Computed values

trigonal CdZnSSe in P3m1
functional: PBEsol+U
calculated Eg (direct): 0.670 eV
measured: Cd0.5Zn0.5S0.5Se0.5 (wurtzite, P63mc): band gap = 2.43 eV (film, 300 K, optical transmission)

trigonal CdZrCSe in P3m1
functional: GGA-PBEsol
calculated Eg (direct): 1.083 eV

tetragonal LaOCl in P4/nmm
functional: GW (G0W0@PBE)
calculated Eg (direct): 6.745 eV

rhombohedral Cd2Hg2ZnTe5 in R3m, under biaxial strain of +0.75% in the (0001) plane
functional: GGA-PBEsol
remark: doubtful: the gap is so narrow that the bands may be crossed or inverted
calculated Eg (direct): 0.044 eV

trigonal CdZn2Te3 in P3m1, +2% uniaxial deformation along [1-100]
functional: HSE06@PBE
calculated Eg (direct): 1.394 eV

trigonal Ga4Se3S in P3m1, under biaxial strain of -1.2% in the (0001) plane
functional: PBE0@PBE
calculated Eg (direct): 2.691 eV

orthorhombic BaSrZr2O6 in Imm2, under biaxial strain of -2% in the (010) plane
functional: GGA-PBEsol
calculated Eg (direct): 3.627 eV

tetragonal BaCaSn2O6 in P4/mmm
functional: HSE06+D3(BJ)
calculated Eg (direct): 3.220 eV

trigonal Hf2Zr3S7Se3 in P3m1, under biaxial strain of +1.5% in the (0001) plane
functional: rev-vdW-DF2
calculated Eg (direct): 0.976 eV

rhombohedral Pb3AsPO8 in R3m, under 8 GPa pressure
functional: WC
calculated Eg (direct): 3.343 eV

tetragonal PbMgS2 in I4/mcm
functional: PBE0
calculated Eg (direct): 0.876 eV

monoclinic ScAl2N3 in Cm, +2.4% uniaxial deformation along [100]
functional: GGA-PBEsol
calculated Eg (direct): 3.472 eV